Simulation summary

DFT (PBE) predicts that rock-salt boron phosphide has a mean atomic volume of 10.1 Å³ per atom. When BP (F-43m) is measured, the volume is 11.68 Å³/atom (diffraction).
SevenNet-0 (machine-learned potential) predicts that ZrHf3Si4 (Pm) (under 2 GPa pressure) has a mean atomic volume of 17.1 Å³ per atom.
PBE+D3(BJ) predicts that V2SSe2 (P-3m1) (at 4 GPa) has a mean atomic volume of 17.4 Å³ per atom.
DFT-LDA gives brookite titanium dioxide (Pbca) (+1.2% (001) biaxial strain) a mean atomic volume of 10.5 Å³ per atom. As measured, unstrained TiO2 (Pbca) has a volume of 10.72 Å³/atom (diffraction).
DFT (r2SCAN) gives TiPdSi2 (Pmc21) (-3.6% uniaxial strain along [001]) a mean atomic volume of 14.5 Å³ per atom.
MACE-MPA-0+D3(BJ) (machine-learned potential) gives MgSnZn2O4 (P-42m) (at 12 GPa) a mean atomic volume of 12.4 Å³ per atom.
PBE+D3(BJ) predicts that AuAg3 (P6_3/mmc) has a mean atomic volume of 17.0 Å³ per atom.
DFT-LDA gives tin dioxide (SnO2) (P3_221) a mean atomic volume of 14.0 Å³ per atom. Experiment gives SnO2 (P42/mnm) a volume of 11.91 Å³/atom (diffraction).
DFT (PBEsol) gives InGaPAs (Pm) (+2.4% biaxial strain in the (100) plane) a mean atomic volume of 24.4 Å³ per atom.
DFT (PBE) gives DyNi12Tl3 (P4/mmm) a mean atomic volume of 13.7 Å³ per atom.
PET-MAD-S 1.6 (machine-learned potential) predicts that Zn3S2Se (P3m1) (-3% biaxial strain in the (0001) plane) has a mean atomic volume of 19.8 Å³ per atom.
DFT (PBEsol) predicts that rock-salt lithium chloride (+1% (110) biaxial strain) has a mean atomic volume of 16.4 Å³ per atom. Experimentally, unstrained LiCl (Fm-3m) has a volume of 17.00 Å³/atom (diffraction).
PET-OMat-S (machine-learned potential) predicts that smithsonite (zinc carbonate) (-3% (10-10) biaxial strain) has a mean atomic volume of 9.5 Å³ per atom. In the lab, unstrained ZnCO3 (R-3c) shows a volume of 9.39 Å³/atom (diffraction).
DFT (r2SCAN) gives Hf3Si5C8 (P-4) a mean atomic volume of 12.3 Å³ per atom.
rev-vdW-DF2 gives WTaSe2Te2 (P-6m2) a mean atomic volume of 23.7 Å³ per atom.
PET-OMAD-S+D3(BJ) (machine-learned potential) gives zirconium tetraiodide (ZrI4) (C2/c) a mean atomic volume of 34.9 Å³ per atom.